DFT results

In3GaP4 [Cm], -0.5% [001] uniaxial strain by LDA → theoretical E_g (direct) 0.462 eV; vs experiment: In0.75Ga0.25P (P63mc): band gap = 1.6 eV (nanostructure, 10 K, photoluminescence assigned to band-to-band emission)
SnCSi6 [P-42m], +2.25% [001] uniaxial strain by B3LYP (remark: doubtful: the k-points may have missed a band edge, or a crossing of bands) → theoretical E_g (direct) 0.744 eV
GaAlNP [Pmc21] by HSE06 → theoretical E_g (direct) 1.615 eV
SnSi2O6 [C2], +2% [001] uniaxial strain by PBEsol → theoretical E_g (direct) 3.467 eV
α-MgH2 by GW (G₀W₀@LDA) → theoretical E_g (direct) 6.466 eV
Al2SeS [P-3m1] by HSE06@PBE → theoretical E_g (direct) 3.134 eV
Th2N2Se [I4/mmm] by r2SCAN → theoretical E_g (direct) 2.280 eV
anatase (TiO2), under 4 GPa by HSE06 → theoretical E_g (direct) 3.938 eV; vs experiment: TiO2 (anatase, I41/amd) at ambient pressure: smallest direct gap = 3.98 eV (experiment quoted from earlier work)
cubic PbHfO3 [Pm-3m] by PW91 → theoretical E_g (direct) 2.457 eV; vs experiment: PbHfO3 (perovskite, Pbam): band gap = 3.4 eV (optical measurement)
tetragonal PbTiO3 [P4mm], -0.5% biaxial strain in the (001) plane by GW (G₀W₀@LDA) → theoretical E_g (direct) 4.327 eV
CuInSe2, sheet by SCAN → theoretical E_g (direct) 1.392 eV
YAl3O6 [R3] by GW (G₀W₀@PBE) → theoretical E_g (direct) 7.490 eV
Si2GeSn [Pmm2], -2.4% equibiaxial strain in (001), other strain components zero by PBE0 → theoretical E_g (direct) 1.589 eV
Ga3As2Sb [Imm2] by revPBE+D3(BJ) (remark: doubtful: the gap is so narrow that the bands may be crossed or inverted) → theoretical E_g (direct) 0.143 eV
AlSb, biaxially strained by +1.5% in the (001) plane by r2SCAN → theoretical E_g (direct) 1.826 eV; vs experiment: unstrained AlSb (zincblende, F-43m): smallest direct gap = 2.3 eV (0 K, at zone centre)
benitoite-type BaZrSi3O9 by LDA → theoretical E_g (direct) 4.645 eV
cubic Sr2MgMoO6 by PBE → theoretical E_g (direct) 2.138 eV; vs experiment: Sr2MgMoO6 (I4/m): band gap = 2.7 eV (powder, diffuse reflectance)
NaLiMg2F6 [Amm2], biaxially strained by +1% in the (100) plane by HSE06@PBE → theoretical E_g (direct) 9.312 eV
Zr2SiGeO8 [Pmmm], biaxially strained by -1.5% in the (010) plane by RPBE → theoretical E_g (direct) 1.643 eV
Sb2SeTe2, sheet by PBEsol → theoretical E_g (direct) 0.860 eV
In3GaTeSe3 [P3m1], biaxially strained by -2.4% in the (0001) plane by PBE+rVV10L (remark: doubtful: the gap is so narrow that the bands may be crossed or inverted) → theoretical E_g (direct) 0.054 eV
α-cristobalite-like CO2 [P41212] by HSE06@PBE → theoretical E_g (direct) 9.216 eV
Mg2SSe [P-4m2], -1.6% [001] uniaxial strain by LDA → theoretical E_g (direct) 2.812 eV
rock-salt BaTe [Fm-3m] by GW (G₀W₀@PBE) → theoretical E_g (direct) 3.111 eV
CsInNb2O7 [P4/mmm], on the lattice of CsLaNb2O7 by PBE (remark: doubtful: the gap is so narrow that the bands may be crossed or inverted) → theoretical E_g (direct) 0.081 eV
TaLiS2 [P6_3/mmc] by r2SCAN → theoretical E_g (direct) 0.929 eV
SnFCl [P4/nmm] by HSE06@PBE → theoretical E_g (direct) 3.936 eV
MgZn3O4 [Amm2] by PBE0@PBE → theoretical E_g (direct) 3.872 eV; vs experiment: MgZn3O4 (alloy, P63mc): band gap = 3.83 eV (film, optical absorption)
GeSi5N8 [Pm], biaxially strained by -1.5% in the (100) plane by GFN1-xTB (tight binding) → theoretical E_g (direct) 4.252 eV
Cd2SSe [Pmn2_1], shear strain of +2.4% between the [100] and [010] directions by LDA → theoretical E_g (direct) 0.617 eV
Ga2AlP3 [P3m1] by LDA → theoretical E_g (direct) 1.856 eV
6H-GeC, initialized in the P63mc phase by revTPSS → theoretical E_g (direct) 3.228 eV